Simulation summary

Within PBEsol, the (100) surface of CaSrO4 (I422) (7.3 Å film) is found to have an ionization potential (IP) of 3.66 eV. Within HSE06@PBE, a (11-20) slab of GaAlAs2 (No. 156) (4.0 Å film) is found to have an ionization potential (IP) of 6.04 eV. Within PBE, the (110) surface of SiCO4 (C2221) (13.5 Å film) is found to have an ionization potential (IP) of 8.63 eV. Within r²SCAN+D3(BJ), a 2D sheet of Hf3Se5S (No. 157) (1 layer) is found to have an ionization potential (IP) of 6.01 eV. A 2D sheet of hafnium disulfide was studied in HSE06, where its ionization potential (IP) equals 7.01 eV. A 2D sheet of o-silicon phosphide (1 layer) was studied in r²SCAN+D3(BJ), where its ionization potential (IP) equals 6.04 eV. Within PBEsol, a (010) slab of M'-lutetium tantalate (No. 13) (10.8 Å film) is found to have an ionization potential (IP) of 7.71 eV. Within HSEsol, a (001)-oriented slab of iron disulfide (about 8 Å thick) is found to have an ionization potential (IP) of 6.04 eV. Within LDA, a (010) slab of NbVO5 (No. 8) (5.6 Å film) is found to have an ionization potential (IP) of 7.49 eV. The (11-20) surface of CdZnTe2 (R3m) (4.5 Å film) was studied in PBE+D3(BJ), where its ionization potential (IP) equals 5.32 eV. Within PBEsol, a (110) slab of aluminum antimonide (No. 216) (13.1 Å film) is found to have an ionization potential (IP) of 4.86 eV. In experiments on the (110) surface of AlSb (F-43m), the ionisation energy is 5.22 eV ((110) face). Within MS2, a (11-20) slab of MgZnTe2 (No. 160) (8.8 Å film) is found to have an ionization potential (IP) of 5.70 eV. A (001) slab of rock-salt tin telluride (No. 225) (9.4 Å film) was studied in rSCAN, where its ionization potential (IP) equals 4.15 eV. Within PBE+D3(BJ), the (10-10) surface of hexagonal diamond Sn (P63/mmc) (8.0 Å film, hydrogen-capped) is found to have an ionization potential (IP) of 4.56 eV. Within rev-vdW-DF2, a (100) slab of BaCdSbF (No. 129) (7.0 Å film) is found to have an ionization potential (IP) of 3.42 eV. A (001) slab of hafnium titanate (No. 13) (5.0 Å film) was studied in HSE06, where its ionization potential (IP) equals 7.04 eV. Within PBE+D3, a (010) slab of CuBiTeSe (No. 26) (8.7 Å film) is found to have an ionization potential (IP) of 4.64 eV. Within rev-vdW-DF2, a 2D sheet of Sn2SSe (No. 11) (2 layers) is found to have an ionization potential (IP) of 4.60 eV. Within PBEsol+D3(BJ), a (110) slab of gallium antimonide-I (10.8 Å film) is found to have an ionization potential (IP) of 4.43 eV. In experiments on the (110) surface of GaSb (F-43m), the ionisation energy is 4.76 eV (single crystal, (110) face, photoelectric threshold). Within LDA, a 2D sheet of indium monoselenide (No. 160) (1 layer) is found to have an ionization potential (IP) of 6.13 eV. A 2D sheet of Sn2SSe3 (No. 8) (2 layers) was studied in TPSS (remark: doubtful), where its ionization potential (IP) equals 6.03 eV. Within PBEsol+D3(BJ), a (11-20) slab of GaAlN2 (No. 156) (7.9 Å film) is found to have an ionization potential (IP) of 5.76 eV. Within r²SCAN+rVV10, a 2D sheet of Sc2Ge2S5 (No. 164) (1 layer) is found to have an ionization potential (IP) of 6.15 eV. Within LDA, a (001) slab of monoclinic hafnium oxide (No. 14) (7.9 Å film) is found to have an ionization potential (IP) of 7.52 eV. Within PBE, a (111) slab of diamond cubic silicon (15.7 Å film, hydrogen-capped) is found to have an ionization potential (IP) of 4.75 eV. The (010) surface of LiBO2 (P21/c) (10.9 Å film) was studied in PBEsol, where its ionization potential (IP) equals 6.44 eV. Within HSE06@PBE, a (010) slab of Ga2AlN3 (No. 44) (14.3 Å film) is found to have an ionization potential (IP) of 6.78 eV. The (110) surface of zinc-blende CdTe (F-43m) (11.5 Å film) was studied in PBE, where its ionization potential (IP) equals 5.18 eV. When it is measured, the ionisation energy is 5.8 eV ((110) face). Within r2SCAN, the (010) surface of SnGe5 (Imm2) (18.5 Å film, hydrogen-capped) is found to have an ionization potential (IP) of 4.29 eV. Within PBEsol, a (100) slab of theta-alumina (No. 12) (17.2 Å film) is found to have an ionization potential (IP) of 6.87 eV. The (001) surface of Cu2GaAlO4 (Pnnm) (7.3 Å film) was studied in HSEsol, where its ionization potential (IP) equals 5.67 eV. A (100) slab of layered perovskite KLaTiO4 (7.6 Å film) was studied in r²SCAN+rVV10, where its ionization potential (IP) equals 4.80 eV.